Simulation summary

Cl2Cu2O5Te2 (P-4, No. 81), point defect F_Cl, 1 in 8 by HSE (remark: not the ground state) => computed largest energy gap near the Fermi level 3.103 eV, computed occupied-unoccupied gap 3.103 eV, net spin magnetization integrated over the cell 8 μB, highest spin magnetic moment among all atomic sites 0.772 μB
LiNb3O8 (Cm, No. 8), point defect Mg_Li, 1 in 4 by DD-RSH-CAM => computed largest energy gap near the Fermi level 3.738 eV, computed occupied-unoccupied gap 0.000 eV [experimental value: undoped LiNb3O8 (P21/c): band gap 3.71 eV (powder, diffuse reflectance)]